Computed values

Formula	Symmetry	Case	experiment	Functional	Remark	Result
MgZrRuRh	No. 111	-	-	r2SCAN+rVV10	-	atomic volume 15.9 Å^3/atom
CoNi₃Ag₂	No. 156	-	-	PBEsol+DMFT	-	theoretical energy band gap 0.00 eV
α′-Ag3In	Pm-3m	+2.4% uniaxial strain along [111]	unstrained Ag3In (Pm-3m): a = 4.144 Å (diffraction)	r2SCAN meta-GGA	-	cell parameter a 4.204 Å; ρ_calc 9.802 g/cm^3; average nearest-neighbor distance 2.943 Å; shortest Ag–neighbor distance in the first coordination shell 2.943 Å; longest Ag–neighbour distance in the first coordination sphere 3.003 Å; average lateral strain -0.615 %
MgMnSe₂	No. 115	under 6 GPa pressure	-	WC	-	largest local spin magnetic moment μ_spin 4.118 μ_B; MAE (positive for easy axis) 0.039 meV/atom; magnetocrystalline anisotropy energy density (positive for an easy axis) 0.269 MJ/m³; m_L (most magnetic element) 0.015 μ_B
Ti₄Si₃O	No. 65	-	-	HSE06 hybrid DFT	-	DOS near E_F (about ±0.2 eV) 0.422 states/eV per atom; G_VRH 46.83 GPa; VRH-averaged elastic modulus E 124.2 GPa; VRH Poisson's ratio 0.326; longitudinal sound velocity v_l (polycrystalline) 6.628 km s⁻¹; polycrystalline transverse sound velocity 3.367 km s⁻¹
Ba₃As₂S₈	No. 164	+1.5% (0001) biaxial strain	-	DD-r2SCANH	-	theoretical energy band gap 2.85 eV
LiAgCu4Ga2S8	Amm2	-	-	PBEsol+DMFT	-	largest screened d-shell local moment in the paramagnetic phase 0.038 μ_B; maximum equal-time d-shell moment 0.484 μ_B; quasiparticle mass renormalisation 1.026
Sr₆CSeCl₆	No. 123	lattice fixed to that of Sr₆CTeCl₆	-	r2SCAN meta-GGA	-	stiffness matrix element C44 14.52 GPa; VRH Poisson's ratio 0.216; longitudinal sound velocity v_l (polycrystalline) 4.186 km s⁻¹; polycrystalline transverse sound velocity 2.518 km s⁻¹; Debye temperature Θ_D from the average sound velocity 262.4 K
niobium indium carbide MAX phase	No. 194	-	-	PET-OMat-S (machine-learned potential)	-	heat of formation -0.45 eV/atom
Cd₆S₃Se₂Te	No. 160	-	-	MACE-MPA-0 (machine-learned potential)	without LO-TO splitting	top zone-centre optical mode 263 1/cm
C18H10Cl2Sb2O4	P21/c	-	-	rVV10	-	lowest q = 0 optical phonon frequency ν_opt (minus sign if imaginary) 19.73 1/cm
nevskite (bismuth monoselenide)	-	shear strain of +3% between the [112̄0] and [0001] directions	-	GFN1-xTB (tight binding)	-	strain-induced change in total energy 2.261 meV/atom; shear component of the stress tensor 0.921 GPa